Calculated properties

LDA (VWN) predicts that Pt2HfSe6 (space group P-3m1, #164) has a density of electronic states g(E) within roughly 0.2 eV on either side of the Fermi level of 0.127 states/eV per atom. PET-OMat-S (machine-learned potential) predicts that selenium (Se) (space group Pmma, #51) (remark: doubtful: it relaxed to a cell whose proportions differ from the given one's by over 8%) has a volume of 25.7 Å3/atom. Measurements on Se (P21/c) find a volume of 30.13 Å³/atom (diffraction).